Simulation summary

With r2SCAN, we obtain for YHf$_{3}$N$_{5}$ (P6$_{3}$/mmc) a volume of 13 Å³/atom.

With r2SCAN+rVV10, we obtain for BiGeSe$_{4}$ (P2/c) a volume of 29 Å³/atom.

With r2SCAN, we obtain for MnCo$_{2}$B$_{4}$ (Immm) a volume of 8 Å³/atom.

With r2SCAN+rVV10, we obtain for Sn$_{2}$SiO$_{4}$ (P2) a volume of 17 Å³/atom.

With r2SCAN, we obtain for TbMn4Fe8 (Fmm2) a volume of 14 Å³/atom.

With r2SCAN+U, we obtain for LaBiFe$_{4}$O$_{9}$ (Pmc2$_{1}$) a volume of 14 Å³/atom.

With r2SCAN, we obtain for Zn3GaN3 (P2/m) a volume of 12 Å³/atom.

Calculations on BPF6 (P3) with r2SCAN+rVV10 yield a volume of 14 Å³/atom.

In experiments on S (Fddd), the volume is 25.76 Å³/atom (298 K, diffraction). Calculations on S (I222) with rev-vdW-DF2 yield a volume of 27 Å³/atom.

Calculations on Cd$_{3}$MnFe$_{4}$Ga$_{4}$S$_{16}$ (P$\bar{4}$2m) with r2SCAN yield a volume of 22 Å³/atom.

With r2SCAN, we obtain for MnHf$_{2}$TaN$_{5}$ (Cm) a volume of 13 Å³/atom.

With r2SCAN, we obtain for Ba$_{2}$Sm$_{2}$MnFe$_{3}$O$_{11}$ (P1) a volume of 13 Å³/atom.

With r2SCAN, we obtain for Ti4In3B2 (Pm) a volume of 16 Å³/atom.

Calculations on TiNbSn$_{2}$ (P6/mmm) with r2SCAN yield a volume of 23 Å³/atom.

Calculations on spinel Cu$_{2}$GeO$_{4}$ (I4$_{1}$/amd) with r2SCAN+U+rVV10 yield a volume of 10 Å³/atom.

As measured, ScAlO3 (Pnma) has a volume of 9.30 Å³/atom (293 K, diffraction). With r2SCAN, we obtain for ScAlO3 perovskite (Pnma) a volume of 10 Å³/atom.